First-principles data

Calculations on a (112̄0)-oriented surface of rhombohedral AgCl (R3m) (8.4-Å-thick slab) with r2SCAN meta-GGA yield a mean distance to the nearest neighbour of 2.504 Å, a distance between the film's outermost nuclei of 6.501 Å and a shortest distance between two atoms of 2.413 Å. Calculations on a (100)-oriented surface of orthorhombic IrTa (Pmma) (6.9-Å-thick slab) with DFT (PBEsol) yield a density of states within about 0.2 eV of the Fermi level of 1.189 states/eV per atom. Calculations on a (112̄0)-oriented surface of rhombohedral La₄Te₃S (R3̄m) (10.9-Å-thick slab) with HSE06 hybrid DFT yield a calculated band gap of 0.00 eV. With N12, we obtain for rhombohedral Ag₃Fr₃Sb₂ (R3̄m) a volume of 38.3 Å³ per atom. Calculations on tetragonal Al₄PdIr₃La₂ (P4̄m2) with HSE06 hybrid DFT yield a density of states within about 0.4 eV of the Fermi level of 0.500 states/eV per atom. Calculations on a Zn-for-Mg substitution (Zn_{Mg}) in wurtzite-derived MgGeN₂ (1 in every 8 substituted) with PBEsol+U yield a calculated widest gap near the Fermi level of 2.739 eV and a calculated gap between filled and empty levels of 2.739 eV. In the lab, MgGeN2 (Pna21) shows a band gap of 4.28 eV (film, optical transmittance). Calculations on tetragonal Sc₅Sb₄S (I4/mmm) with r²SCAN+D3(BJ)-ATM yield a volume of 23.6 Å³ per atom. With HSE06 hybrid DFT, we obtain for a neutral Br vacancy in KIBr2 (R-3m) (28-atom cell) (remark: doubtful) a calculated widest gap near the Fermi level of 1.708 eV. With DFT (PBEsol), we obtain for monoclinic GaAl₂Zn₃Hf (C2/m) a density of states within about 0.4 eV of the Fermi level of 0.322 states/eV per atom, a shear modulus (Hill average) of 53.09 GPa, a Young's modulus (Hill average) of 132.8 GPa, a highest zone-centre vibration of the computed cell of 367.9 cm⁻¹, an energy of mixing from HfZn3Ga3 and HfZn3Al3 in the R-3m structure of -3.804 meV/atom and a Poisson's ratio (Hill average) of 0.251. Calculations on fcc Pd with AM05 yield a density of states within about 0.4 eV of the Fermi level of 1.802 states/eV per atom. With r²SCAN+D3(BJ), we obtain for a two-dimensional crystal of rhombohedral VTi₃Te₈ (R3̄m) (2-layer-thick film) a density of states within about 0.2 eV of the Fermi level of 0.508 states/eV per atom, a spin polarisation near the Fermi level of 53.54 % and a largest spin moment on one atom of 1.851 μB. Calculations on a (100)-oriented surface of tetragonal GaCo₄Mn₃ (I4/mmm) (4.0-Å-thick slab) with r²SCAN+rVV10 yield a calculated band gap of 0.00 eV. With r²SCAN+SOC, we obtain for a P-for-Bi substitution (P_{Bi}) in rhombohedral Bi₂YLa (R3̄m) (1 in every 14 substituted) (remark: doubtful: it includes the strain energy of another functional's geometry) a substitution energy of -0.86 eV. Calculations on monoclinic Au₄Pd₂Ti (C2/m) with r2SCAN meta-GGA yield a shortest distance between two atoms of 2.762 Å. With DFT (PBEsol), we obtain for PtNiCu6 (C2/m) a volume of 11.7 Å³ per atom. Calculations on the (110) surface of MgZr2Mo (P4/mmm) (7.2 Å film) with r2SCAN meta-GGA yield a surface energy of 1.74 J/m². Calculations on a Pd-for-Y substitution (Pd_{Y}) in rock-salt YN (Fm3̄m) (1 in every 16 substituted) with r²SCAN+rVV10 yield a substitution energy of 6.48 eV. Calculations on NiAs-type ScTe with DFT (PBEsol) yield a volume of 24.5 Å³ per atom. Calculations on a Li-for-Mg substitution (Li_{Mg}) in orthorhombic Zn₂MgS₂Te (Imm2) (1 in every 5 substituted) with DFT-LDA yield a calculated widest gap near the Fermi level of 0.761 eV and a calculated gap between filled and empty levels of 0.000 eV. With r2SCAN meta-GGA, we obtain for a neutral Ag-site vacancy (V_{Ag}) in trigonal CdAg₃KC₆N₆ (P312) (34-site supercell) a net spin moment of the cell of 1 μB and a largest spin moment on one atom of 0.212 μB. With r2SCAN meta-GGA, we obtain for hexagonal CuAu₂ (P6̄2m) a lattice constant a of 7.488 Å, a lattice constant c of 2.897 Å, a density of 16.20 g/cm³, a mean distance to the nearest neighbour of 2.687 Å and a shortest distance between two atoms of 2.640 Å. With r²SCAN+SOC, we obtain for a Mg-for-In substitution (Mg_{In}) in D022 InPd₃ (1 in every 8 substituted) (remark: doubtful: it includes the strain energy of another functional's geometry) a substitution energy of 0.15 eV. Calculations on a Mn-for-vanadium substitution (Mn_{V}) in hexagonal V₂Cl₃Br₃ (P6̄2m) (1 in every 6 substituted) with DFT-LDA yield a density of states within about 0.4 eV of the Fermi level of 0.651 states/eV per atom, a spin polarisation near the Fermi level of 79.19 %, a net spin moment of the cell of 13.8 μB and a largest spin moment on one atom of 4.027 μB. With r2SCAN meta-GGA, we obtain for a neutral Sb-site vacancy (V_{Sb}) (site 1 of 2) in tetragonal Sn₅AuSb₄ (I4/mmm) (30-site supercell) a density of states within about 0.4 eV of the Fermi level of 0.474 states/eV per atom. Calculations on a (112̄0) slab of ScKSe₂ (thickness t ≈ 14 Å (ordered-cell indices), Rb substitution at the outermost K sites) with DFT-LDA yield an ionization potential of 4.16 eV. Calculations on a neutral H interstitial (Hᵢ) in tetragonal AuNi₃La₂As₄ (P4̄m2) (30-site supercell) with DFT (PBEsol) yield a density of states within about 0.4 eV of the Fermi level of 0.416 states/eV per atom. Calculations on hexagonal FeMn₃Sc₂ (P6₃/mmc) with DFT (PBEsol) yield a density of states within about 0.4 eV of the Fermi level of 1.120 states/eV per atom, a spin polarisation near the Fermi level of 3.55 % and a largest spin moment on one atom of 0.973 μB. With HSE06 hybrid DFT, we obtain for tetragonal LiAgRb₂Te₂ (P4̄m2) a calculated band gap of 2.05 eV. With r2SCAN meta-GGA, we obtain for a Pb-for-Bi substitution (Pb_{Bi}) (next to 4 Au and 6 Sb) in monoclinic In₃Au₄Sb₃Bi₂ (Cm) (1 in every 6 substituted) (remark: doubtful: it includes the strain energy of another functional's geometry) a substitution energy of -0.35 eV. Calculations on Al substituting for Ga in Y2GaTe (C2/c) (1 in 10) with HSE06 hybrid DFT yield a substitution energy of 0.43 eV. With HSE03, we obtain for a (010)-oriented surface of monoclinic Sc₂Se₃ (P2₁/m) (5.7-Å-thick slab) an ionization potential of 5.81 eV. With r2SCAN meta-GGA, we obtain for orthorhombic Ni₂Pd₄Ge₂Si (Amm2) a volume of 13.6 Å³ per atom.